Simulation summary

At the GGA-PBEsol level, ordered Cs₀.₅Rb₀.₅TlBr₀.₅Cl₂.₅ (space group Imm2, orthorhombic) shows a formation energy of -1.31 eV per atom.
According to GGA-PBE, PbSc₂CdO₆ (space group P6̄m2, hexagonal) (lattice parameters set to ZnSc₂PbO₆ values) has a mean distance to the nearest neighbour of 2.088 Å and a mean distance from the Cd site to its 5 nearest neighbours of 2.134 Å.
According to PET-OMat-S (machine-learned potential), SnTi₂O₆ (space group C2, monoclinic) has a volume of 20.0 Å³ per atom.
According to GGA-PBE, lanthanum tantalate (space group Pmn2₁, orthorhombic) has a volume of 24.6 Å³ per atom. As measured, LaTaO4 (Cmc21) has a volume of 13.63 Å³/atom (diffraction).